ZrSnO4 (space group Cmmm); PET-MAD-S 1.6+D3(BJ) (machine-learned potential); atomic volume 12 Å³/atom
ordered Mg<sub>2</sub>PtSn<sub>0.5</sub>Ge<sub>0.5</sub> (space group P-6m2, no. 187); PET-MAD-S 1.6 (machine-learned potential); atomic volume 19 Å³/atom
Cs<sub>2</sub>AgBiBr<sub>6</sub> double perovskite; PET-OMAD-S (machine-learned potential); atomic volume 35 Å³/atom
Pd1 Se3 Te3 Ti2 (space group R3, no. 146); rVV10; atomic volume 26 Å³/atom
Au1 P1 S2 (space group Pm, no. 6); rev-vdW-DF2; atomic volume 22 Å³/atom
ScPtPd2 (space group P4/mmm); HSE06; atomic volume 16 Å³/atom
MgCd2WO6 (space group R3); PET-MAD-S 1.6 (machine-learned potential); atomic volume 12 Å³/atom
ordered Mg<sub>0.75</sub>Hg<sub>0.25</sub>S<sub>0.5</sub>Te<sub>0.5</sub> (space group P3m1, no. 156); r2SCAN; atomic volume 28 Å³/atom
Nb2PtAl3 (space group Cmmm); r2SCAN; atomic volume 16 Å³/atom
Cd3 Se4 Sn1 (space group I-42m, no. 121), under uniaxial strain of +2% in the [100] direction; HSE06; atomic volume 31 Å³/atom
Ag1 Al1 Au2 (space group P6<sub>3</sub>/mmc, no. 194); SOGGA; atomic volume 17 Å³/atom
Au1 Pt1 Sc1 (space group I4mm, no. 107); PBEsol; atomic volume 17 Å³/atom
BiCuHfS4 (space group Imma); PBEsol; atomic volume 21 Å³/atom
C5 Sn3 (space group P-43m, no. 215); LDA; atomic volume 12 Å³/atom
Cl1 Lu1 O4 Sb2 (space group P4/mmm, no. 123); MACE-MPA-0 (machine-learned potential); atomic volume 15 Å³/atom
Al3NP2 (space group P63mc), at 7.5 GPa; PBEsol; atomic volume 16 Å³/atom
ordered Hg<sub>0.75</sub>Zn<sub>0.25</sub>S (space group R3m, no. 160); PBEsol; atomic volume 24 Å³/atom
Cs1 Sb1 Zn1 (space group P6<sub>3</sub>/mmc, no. 194); r2SCAN; atomic volume 37 Å³/atom
C1 Si1 Ti1 V1 (space group P-3m1, no. 164); rVV10; atomic volume 12 Å³/atom
Hg7 Se1 Te6 (space group R3m, no. 160); Stillinger-Weber (force field); atomic volume 33 Å³/atom
Al1 Zn7 (space group P-6m2, no. 187); PBEsol; atomic volume 15 Å³/atom
tetrataenite (NiFe), under uniaxial strain of -1.5% in the [100] direction; LDA; atomic volume 10 Å³/atom [experiment: unstrained NiFe (P4/mmm): volume = 11.49 Å³/atom (diffraction)]
In2 N4 Sc1 Y1 (space group P4mm, no. 99), +1% (001) biaxial strain; PBEsol; atomic volume 13 Å³/atom
Au1 In1 Zr1 (space group F-43m, no. 216), -0.75% (111) biaxial strain; r2SCAN; atomic volume 22 Å³/atom